DFT results

Task: estimate the rev-vdW-DF2 result for TlSbPF [No. 160].
Answer: cell length a 3.863 Å, crystal density 6.561 g cm⁻³, mean nearest-neighbour distance 2.606 Å, minimum first-shell distance around F 2.579 Å and longest center-to-vertex distance in the F coordination polyhedron 2.579 Å

Task: estimate the rSCAN result for rhombohedral RbGeI3 ((10-10) plane strained biaxially by +1.5%) (remark: doubtful: the k-mesh, or the interpolation on it, may be too coarse).
Answer: CBM effective mass 0.35 m_e

Task: estimate the optB88-vdW result for SnSeTe [No. 156].
Answer: average DOS within approximately ±0.2 eV of the Fermi level 0.597 states/eV per atom and average vF 6.537 10⁵ m/s

Task: estimate the MACE-MPA-0 (machine-learned potential) result for AlPO4 [I-4] (-2.25% biaxial strain in the (001) plane, other dimensions held) (remark: without LO-TO splitting).
Answer: ω_max(Γ) 1072 cm^-1

Task: estimate the PBEsol result for delafossite ScCuO2 [No. 166] (remark: doubtful).
Answer: directional harmonic mean hole mass ⟨1/mh*⟩⁻¹ 0.901 m_e

Task: estimate the PBE result for BaCaNb2O6 [No. 123] (remark: without LO-TO splitting).
Answer: ω_max(Γ) 656 cm^-1

Task: estimate the PBE result for CoNi2Cu [No. 156].
Answer: total magnetic moment per atom 0.70 μB/atom

As measured, InGaO3 (P63/mmc) has a volume of 11.42 Å³/atom (diffraction).
Q: What does PET-OMAD-S (machine-learned potential) give for hexagonal InGaO3?
A: The atomic volume is 11.6 Å^3/atom.

In experiments on unstrained Ba2ScTaO6 (Fm-3m), the band gap is 4.66 eV (powder, diffuse reflectance).
Task: estimate the PBE result for Ba2ScTaO6 [No. 225] (in the Ba2YTaO6 lattice).
Answer: computed minimum vertical band gap 2.816 eV

Q: What does PBE give for La3Si2N3O4 [No. 71] ((001) plane strained biaxially by +0.75%)?
A: The cell length a is 3.669 Å, the lattice constant b is 3.755 Å, the cell parameter along the c axis is 21.20 Å, the crystal density is 6.584 g cm⁻³, the mean nearest-neighbour distance is 2.107 Å and the minimum first-shell distance around Si is 1.772 Å.

Q: What does r2SCAN give for Os2FeSn [Fm-3m] (remark: doubtful: it includes the strain energy of another functional's geometry)?
A: The formation energy from the elements is 0.30 eV per atom.

Q: What does PBE give for Zn4TeSe3 [P-43m] (at 2 GPa)?
A: The softest optical mode frequency at q = 0 (negative if unstable) is 64.43 cm^-1 and the birefringence Δn (ne − no) is 0.000.

Task: estimate the PBEsol result for In2Ga3Al3N8 [No. 6] ((100) plane strained biaxially by -0.5%).
Answer: cell length a 7.730 Å, lattice constant b 3.213 Å, cell parameter along the c axis 7.684 Å, crystal density 5.506 g cm⁻³, mean nearest-neighbour distance 1.933 Å and minimum first-shell distance around In 2.083 Å

Task: estimate the PBE result for TaNbRu5Pt [Pmm2] (-2% biaxial strain in the (001) plane).
Answer: average DOS within approximately ±0.2 eV of the Fermi level 0.997 states/eV per atom, elastic strain energy 16.75 meV atom⁻¹ and mean in-plane stress σ∥ (positive = tensile) -8.517 GPa

Q: What does RPBE give for NbRu2Ag [Fm-3m]?
A: The average DOS within approximately ±0.2 eV of the Fermi level is 1.304 states/eV per atom and the average vF is 3.125 10⁵ m/s.

Task: estimate the PBE+U result for CuV4O11 [No. 8].
Answer: formation energy from the elements -2.09 eV per atom

In experiments on CoB (Pnma), a = 5.247, b = 3.045, c = 3.954 Å (Guinier powder XRD, on the paper's own axes) and the density is 7.25 g/cm³ (orthorhombic).
Task: estimate the PBEsol result for CoB [No. 62].
Answer: cell length a 5.078 Å, lattice constant b 3.050 Å, cell parameter along the c axis 3.884 Å, crystal density 7.702 g cm⁻³, mean nearest-neighbour distance 1.953 Å and minimum first-shell distance around Co 2.061 Å

Task: estimate the PBEsol result for Na2Mn3VO8 [No. 166] (external pressure of 2 GPa).
Answer: volume change -1.427 %

Task: estimate the PET-OMAD-S (machine-learned potential) result for Ti3Bi [No. 194] ((0001) plane strained biaxially by +2%).
Answer: elastic strain energy 7.581 meV atom⁻¹ and mean in-plane stress σ∥ (positive = tensile) 3.233 GPa

Q: What does GFN1-xTB (tight binding) give for InAlP2 [R3m] (-1.2% uniaxial strain along [11-20])?
A: The elastic strain energy is 0.803 meV atom⁻¹ and the applied uniaxial stress (σ > 0 for tension) is -0.950 GPa.

In the lab, InAs (wurtzite, P63mc) shows a band gap of 0.48 eV (nanostructure, 10 K, polarized photocurrent spectroscopy).
Task: estimate the HSE06 result for wurtzite InAs [P63mc].
Answer: computed band gap 0.25 eV

Task: estimate the LDA result for MoSeS [P-6m2] (remark: doubtful: it includes the strain energy of another functional's geometry).
Answer: formation energy from the elements -0.93 eV per atom

As measured, VN (Fm-3m) has a volume of 8.79 Å³/atom (diffraction).
Task: estimate the r2SCAN result for rocksalt VN.
Answer: atomic volume 8.7 Å^3/atom

Q: What does PBEsol give for PbFCl-type NdOCl (in the NdOBr lattice)?
A: The average DOS within approximately ±0.2 eV of the Fermi level is 1.904 states/eV per atom, the spin polarization near the Fermi level is 100 % and the maximum site-projected spin moment is 2.864 μ_B.

Task: estimate the PBE+D3(BJ) result for In4TeSe2S [No. 156].
Answer: atomic volume 29.9 Å^3/atom

Task: estimate the r2SCAN result for Cs3RbFe2O5 [C2/c].
Answer: maximum site-projected spin moment 3.850 μ_B

Task: estimate the PBE result for Lu5Fe2B7 [No. 65].
Answer: total magnetic moment per atom 0.00 μB/atom

Task: estimate the GLLB-SC result for rocksalt SrSe (-1.2% uniaxial deformation along [001]).
Answer: directional harmonic mean hole mass ⟨1/mh*⟩⁻¹ 0.515 m_e

Q: What does PET-OMat-S (machine-learned potential) give for HfW2TiO8 [No. 6] (remark: doubtful: it relaxed to a cell whose proportions differ from the given one's by over 8%; without LO-TO splitting)?
A: The ω_max(Γ) is 760 cm^-1.

Task: estimate the r2SCAN result for SrCaAsI [Pmm2] (+0.5% biaxial strain in the (001) plane).
Answer: longest center-to-vertex distance in the Ca coordination polyhedron 2.797 Å

Q: What does PBEsol give for ScYTi2O6 [R32] (at 4.5 GPa)?
A: The total magnetic moment per atom is 0.18 μB/atom.

Task: estimate the PBE result for Pt2ZnAg [No. 123] ((001) plane strained biaxially by -1%) (remark: doubtful).
Answer: average DOS within approximately ±0.2 eV of the Fermi level 0.507 states/eV per atom, average vF 5.300 10⁵ m/s and elastic strain energy 2.086 meV atom⁻¹